DFT results

ZrTiSi2 (space group Pmmn), at 12 GPa / PBEsol / DOS within ~0.2 eV of EF: 0.367 states/eV per atom
ScZn3C2 (space group P6/mmm) / r²SCAN+rVV10 (remark: doubtful) / DOS within ~0.2 eV of EF: 0.394 states/eV per atom
Mg2Cd3Te5 (space group Imm2) / PBEsol / mass density: 5.056 g/cm3 / average distance from each atom to its closest neighbor: 2.789 Å / lattice constant a: 4.573 Å / lattice parameter b: 22.84 Å / lattice parameter c: 6.440 Å / average of the 4 shortest interatomic distances from the Cd site: 2.803 Å
half-Heusler TiCoSb, at 4 GPa / PBEsol / minimum optical phonon frequency ω_min at the Γ point (imaginary modes negative): 248.6 cm⁻¹
BiSbSeTe2 (space group Cm) / revPBE (remark: doubtful: it includes the strain energy of another functional's geometry) / total energy minus that of the C2/m configuration in which 56% of pairs are unlike: 1.888 meV/atom
MgLa2TiO6 (space group P21/c) / PET-MAD-S 1.6 (machine-learned potential) / atomic volume: 12.1 Å3/atom [measured: volume = 12.10 Å³/atom (diffraction)]
YInN2 (space group R-3m) / PBEsol / harmonic mean of the directional hole effective masses: 0.432 m0
KNa2AuO2 (space group I4mm) / MACE-MPA-0 (machine-learned potential) (remark: without LO-TO splitting) / highest Γ-point phonon frequency: 492 cm⁻¹
MgZrH3 (space group Cmcm) / PBEsol / ΔEf: -0.31 eV per atom
HfZrO4 (space group Pc), at 5 GPa / HSE03 / calculated minimum vertical band gap: 5.417 eV
RbCdCrF6 (space group Imma) / PBE+U / ΔEf: -2.90 eV per atom
LiLa4AgO8 (space group Cmmm) / SevenNet-0+D3(BJ) (machine-learned potential) / minimum optical phonon frequency ω_min at the Γ point (imaginary modes negative): -129.7 cm⁻¹
SnSSe, atomically thin sheet / PET-OMat-S (machine-learned potential) / ΔEf: -0.36 eV per atom
Cd4SnSe5 (space group I4/mmm) / WC / DOS within ~0.2 eV of EF: 0.145 states/eV per atom
TiCoNiSi6 (space group P3m1), +4.5% [0001]/[11-20] shear strain / LDA / DOS within ~0.2 eV of EF: 0.258 states/eV per atom
CsRb5Au2Ge8 (space group Pmm2) / PBEsol / maximum first-shell bond length around cesium: 3.996 Å
Cd4Hg2STe5 (space group P3m1) / PBE / atomic volume: 34.8 Å3/atom
Ni3Al4 (space group C2/m) / WC (remark: doubtful: it includes the strain energy of another functional's geometry) / ΔEf: -0.39 eV per atom
zinc blende BeS (space group F-43m) / PBE / εs: 7.3
Ni3TeO6 (space group R3) / PBE+U / highest spin moment of any atom: 1.790 μ_B [measured: ordered moment = 2.03 μB (for Ni, neutron powder diffraction)]
Mo2S3Se, atomically thin sheet / r2SCAN / electron affinity (EA): 4.28 eV
GeSi2N4 (space group P21/m) / GFN1-xTB (tight binding) / calculated E_gap: 3.69 eV
Mg3SSe2 (space group P3m1) / PBEsol (remark: without LO-TO splitting) / highest Γ-point phonon frequency: 357 cm⁻¹
S (space group Pm-3m) / r²SCAN+rVV10 / bulk modulus K: 95 GPa [measured: S (orthorhombic, Fddd): bulk modulus = 7.7 GPa]
Mg4Zn4S5Se3 (space group R3m), -2% equibiaxial strain in (0001) / PBEsol / electron effective mass m*: 0.18 m0
Cd3Hg3S5Se (space group P3m1) / PET-OMAD-S (machine-learned potential) / VRH shear modulus G: 14.33 GPa / VRH-averaged elastic modulus E: 39.69 GPa / c11: 77.70 GPa / c12: 51.14 GPa / c13: 41.93 GPa / c33: 90.63 GPa
CdZnSn4O10 (space group Amm2), -1% equibiaxial strain in (010) / HSE06@PBE / calculated minimum vertical band gap: 2.593 eV
4H-Ag (space group P63/mmc), started as P63/mmc / PBEsol / bulk modulus K: 119 GPa [measured: Ag (fcc, Fm-3m): bulk modulus = 100.7 GPa]
Cd5Al3 (space group Amm2), -1% biaxial strain in the (001) plane / PET-OMat-S (machine-learned potential) (remark: doubtful) / strain-induced change in total energy: 1.262 meV/atom / mean in-plane stress σ∥ (positive = tensile): -0.928 GPa
MgZnSe2 (space group P63mc), +3.6% equibiaxial strain in (0001) / LDA / atomic volume: 24.5 Å3/atom
MnFePtNi9 (space group P4mm), -2.4% biaxial strain in the (110) plane, other dimensions held / PBEsol / net magnetic moment μ: 0.96 μB/atom
MgSnBi2 (space group R3m) / PBE / Fermi velocity averaged over the Fermi surface: 4.020 10⁵ m/s